Simulation summary

orthorhombic SrPb4Se5 (space group Immm) by PET-MAD-S 1.6 (machine-learned potential) => volume 29.8 Å³ per atom
rhombohedral GeC (germanium carbide) (space group R-3m) by DFT (PBEsol) => volume 12.2 Å³ per atom
monoclinic Ni3Cu2Pt (space group C2/m) by DFT (PBEsol) => volume 11.6 Å³ per atom
monoclinic CsZnSbBr4Cl2 (space group C2) by r2SCAN meta-GGA => volume 37.0 Å³ per atom
monoclinic Cu2CdSnSTe3 (space group Cm), pressure: 1.5 GPa by DFT (PBEsol) => volume 26.3 Å³ per atom
TaRh2Zn (space group P4/mmm) by vdW-DF2 => volume 16.2 Å³ per atom
SrSiN2 (space group Cmce) by r2SCAN meta-GGA => volume 13.7 Å³ per atom [lab value: SrSiN2 (P21/c): volume 13.71 Å³/atom (150 K, diffraction)]
rhombohedral Ti3Ru4Ir (space group R-3m) by DFT (PBEsol) => volume 14.1 Å³ per atom
tetragonal ZnZrRh (space group P4/nmm) by MACE-MPA-0 (machine-learned potential) => volume 16.7 Å³ per atom
tetragonal AgMg2AlTe4 (space group I-42m), pressure: 1.5 GPa by HSEsol => volume 30.4 Å³ per atom
trigonal MgAu2ZnAl (space group P3m1) by r2SCAN meta-GGA => volume 18.0 Å³ per atom
tetragonal Mg6SiAl (space group P4/mmm) by DFT (PBEsol) => volume 19.8 Å³ per atom
CaLaIr2 (space group Fm-3m) by WC => volume 20.8 Å³ per atom
MoWB (space group Cmcm) by TM => volume 12.2 Å³ per atom
ZrVAg (space group P4/nmm) by r2SCAN meta-GGA => volume 17.8 Å³ per atom
monoclinic Cd3Pt6CoNi2 (space group C2/m) by HSE06 hybrid DFT (remark: doubtful) => volume 15.5 Å³ per atom